Calculated properties

| Crystal | Space group | System | Functional | Remark | Result | experimental value |
|---|---|---|---|---|---|---|
| BN | - | nanosheet | PBE | - | ionization potential 5.82 eV | - |
| AgNO$_{3}$ | R-3c, No. 167 | - | r²SCAN | - | volume 13.0 Å³ per atom | AgNO3 (Pbca): volume = 12.97 Å³/atom (diffraction) |
| zirconium selenide ZrSe$_{2}$ | Pca2$_{1}$, No. 29 | - | LDA | - | calculated smallest direct gap 0.750 eV | ZrSe2 (P-3m1): smallest direct gap = 1.61 eV |
| strontium titanium oxide SrTiO$_{3}$ | P6$_{3}$/mmc, No. 194 | - | MACE-MPA-0+D3(BJ) (machine-learned potential) | - | volume 12.4 Å³ per atom | SrTiO3 (Pm-3m): volume = 11.91 Å³/atom (diffraction) |
| magnesium zinc oxide Mg$_{3}$ZnO$_{4}$ | Cmmm, No. 65 | under uniaxial strain of -2.4% in the [010] direction | WC | - | calculated band gap 3.12 eV | - |
| tin rhenium telluride SnReTe$_{4}$ | P-6m2, No. 187 | - | PBEsol | - | density of states within about 0.2 eV of the Fermi level 0.653 states/eV per atom | - |
| cadmium tin sulfide CdSnS$_{3}$ | R3m, No. 160 | under uniaxial strain of +3% in the [1-100] direction | PBE+D3(BJ) | - | lattice constant a 3.920 Å; lattice constant c 25.09 Å; density 4.991 g/cm³; mean distance to the nearest neighbour 2.559 Å; shortest distance from S to its first shell of neighbours 2.452 Å; longest distance from S to its first shell of neighbours 3.366 Å | - |
| RuSi | F-43m | - | GW (G₀W₀@PBE) | - | calculated band gap 0.30 eV | RuSi (P213): band gap = 0.26 eV (electrical transport) |
| WSeTe | P63mc | - | PBE+D3(BJ) | - | hole mass (harmonic mean over directions) 0.954 m_e | - |
| Fe3NiB4 | Pmn21 | +2.25% biaxial strain in the (100) plane | PBEsol | - | net magnetic moment 0.31 μB per atom | - |
| zirconium silicide ZrSi | Fm-3m, No. 225 | lattice parameters set to ZrAs values | SevenNet-l3i5 (machine-learned potential) | - | bulk modulus 115 GPa | - |
| InAl2BP4 | P3m1 | +1.5% uniaxial strain along [0001] | GFN1-xTB (tight binding) | - | energy relative to the unstrained cell 2.089 meV/atom; uniaxial stress, positive in tension 2.211 GPa | - |
| cadmium nickel oxide CdNi$_{2}$O$_{4}$ | I4$_{1}$/amd, No. 141 | - | PBE+U | - | lattice constant a 5.847 Å; lattice constant c 9.397 Å | - |
| Ti3CoPd2Ge3 | Amm2 | +1% uniaxial strain along [100], other dimensions held | PBE | - | mean distance to the nearest neighbour 2.501 Å; shortest distance from Pd to its first shell of neighbours 2.504 Å; longest distance from Pd to its first shell of neighbours 3.118 Å | - |
| titanium molybdenum nitride TiMoN | Imma, No. 74 | - | r²SCAN | - | volume 12.0 Å³ per atom | - |
| cadmium mercury zinc selenide CdHgZnSe$_{3}$ | C222$_{1}$, No. 20 | - | PET-OMat-S (machine-learned potential) | - | bulk modulus 47 GPa | - |
| zinc copper silicide ZnCuSi | P-62m, No. 189 | - | SevenNet-0 (machine-learned potential) | - | bulk modulus 113 GPa | - |
| c-Si | - | - | PBE | - | calculated band gap 0.61 eV | band gap = 1.1 eV (crystalline) |
| LiCuIBr | R3m | - | LDA | doubtful | hole mass (harmonic mean over directions) 0.782 m_e | - |
| Al$_{3}$P$_{2}$As | Imm2, No. 44 | - | r²SCAN | - | hole mass (harmonic mean over directions) 0.366 m_e; shear modulus (Hill average) 49.87 GPa; Young's modulus (Hill average) 125.4 GPa; Poisson's ratio (Hill average) 0.257; Vickers hardness (empirical estimate) 7.530 GPa | - |
| Mg4SeTe3 | P3m1 | -1% biaxial strain in the (0001) plane | PBE | - | lowest optical phonon at the zone centre (negative if imaginary) 30.87 cm⁻¹; mean electronic relative permittivity 5.340; long-wavelength refractive index (mean over directions) 2.311 | - |
| zinc-blende NbN | F-43m | - | r²SCAN | - | density of states within about 0.2 eV of the Fermi level 0.680 states/eV per atom; mean Fermi velocity 3.816 10⁵ m/s; energy relative to the rocksalt structure 241.6 meV/atom | - |
| C15 TaV2 | Fd-3m | +3.6% biaxial strain in the (001) plane | PW91 | - | calculated band gap 0.00 eV | unstrained TaV2 (C-15, Fd-3m): band gap = 0 eV (a metal, no gap) |
| Bi3Te2Se | P3m1 | - | GFN1-xTB (tight binding) | - | volume 29.5 Å³ per atom | - |